{"compound": "HfTa3Nb2C6", "space_group": "P3m1", "method": "AM05", "calculated band gap [eV]": 0.00}
{"compound": "MgGa2Se4", "space_group": "I-42m, tetragonal", "method": "LC-ωPBE", "calculated band gap [eV]": 6.77, "measured": "MgGa2Se4 (defect chalcopyrite-like, tetragonal, I-4): band gap 2.96 eV (powder, 300 K, UV-Vis-NIR diffuse reflectance)"}
{"compound": "SnO", "space_group": "Pmn21, orthorhombic", "system": "+2.25% shear strain between [100] and [010]", "method": "HISS", "calculated band gap [eV]": 2.39, "measured": "unstrained SnO (P4/nmm): band gap 0.7 eV (indirect, optical absorption)"}
{"compound": "Ti2Ni5Pd", "space_group": "I4/mmm", "method": "r²SCAN", "calculated band gap [eV]": 0.00}
{"compound": "Zr2N2S", "space_group": "I4/mmm", "method": "HSE06", "calculated band gap [eV]": 2.10, "measured": "Zr2N2S (P63/mmc): optical gap 2.9 eV (film, nanostructure, 99 nm, ellipsometry)"}
{"compound": "Ba2Sr2Ti2Te7Se", "space_group": "P1, triclinic", "system": "at 2 GPa", "method": "vdW-DF2", "calculated band gap [eV]": 0.88}
{"compound": "SrMg4S5", "space_group": "C2/m, monoclinic", "method": "DSH+SOC", "calculated band gap [eV]": 4.72}
{"compound": "HfZrTiS6", "space_group": "Cm, monoclinic", "system": "-1.2% uniaxial strain along [010]", "method": "LDA", "calculated band gap [eV]": 0.32}
{"compound": "Y2SSe2", "space_group": "Immm, orthorhombic", "method": "M06-SX", "calculated band gap [eV]": 2.19}
{"compound": "ZrMo2O8", "space_group": "C2/m, monoclinic", "method": "DD-r²SCANH", "calculated band gap [eV]": 5.36}
{"compound": "B4P3Sb", "space_group": "Amm2, orthorhombic", "system": "+0.75% uniaxial strain along [100]", "method": "TASK", "calculated band gap [eV]": 0.72}
{"compound": "Sb4Se3", "space_group": "Pnma, orthorhombic", "system": "at 1 GPa", "method": "N12-SX", "calculated band gap [eV]": 1.53}
{"compound": "InN", "space_group": "F-43m", "system": "-1.5% biaxial strain in the (110) plane", "method": "HSE06", "calculated band gap [eV]": 0.55, "measured": "unstrained InN (zincblende, F-43m): band gap 0.61 eV (direct)"}
{"compound": "LuScO3", "space_group": "P21/m, monoclinic", "method": "HSE06", "calculated band gap [eV]": 5.71}
{"compound": "FeSi", "space_group": "Pm-3m, cubic", "system": "at 3 GPa", "method": "HSE03", "calculated band gap [eV]": 0.00, "measured": "FeSi (cubic): band gap 0.06 eV (approximate, at or below 100 K; gap disappears on warming)"}
{"compound": "C54 TiGe2", "system": "-1.5% uniaxial strain along [001], other dimensions held", "method": "r²SCAN", "calculated band gap [eV]": 0.00, "measured": "unstrained TiGe2 (Fddd): band gap 0 eV (metallic, no gap)"}
{"compound": "La2Rh4NiPdB2", "space_group": "I4/mmm, tetragonal", "method": "r²SCAN+rVV10+SOC", "calculated band gap [eV]": 0.00}
{"compound": "Ir6Ge2Si", "space_group": "P-6, hexagonal", "method": "r²SCAN", "calculated band gap [eV]": 0.00}
{"compound": "LiBC4As4", "space_group": "P-43m, cubic", "method": "HSE06", "calculated band gap [eV]": 3.50}
{"compound": "MgCdGe2P3As", "space_group": "P1", "method": "HSE06", "calculated band gap [eV]": 1.90}
{"compound": "CdS", "space_group": "P42/mnm, tetragonal", "system": "-3.6% uniaxial strain along [110]", "method": "HSE06", "calculated band gap [eV]": 1.91, "measured": "unstrained CdS (wurtzite, zincblende): band gap 2.42 eV (300 K, direct)"}
{"compound": "Ge3Si5", "space_group": "P-4m2, tetragonal", "method": "HSE12s", "calculated band gap [eV]": 1.01}
{"compound": "AgF", "space_group": "P63/mmc, hexagonal", "system": "-1.2% biaxial strain in the (0001) plane", "method": "HSE06", "remark": "doubtful: it relaxed to a cell whose proportions differ from the given one's by over 8%", "calculated band gap [eV]": 1.57, "measured": "unstrained AgF (rocksalt, Fm-3m): band gap 2.8 eV (indirect)"}
{"compound": "GaGeO3", "space_group": "P-31m, trigonal", "system": "on the lattice of GaSiO3", "method": "HSE06", "calculated band gap [eV]": 5.19}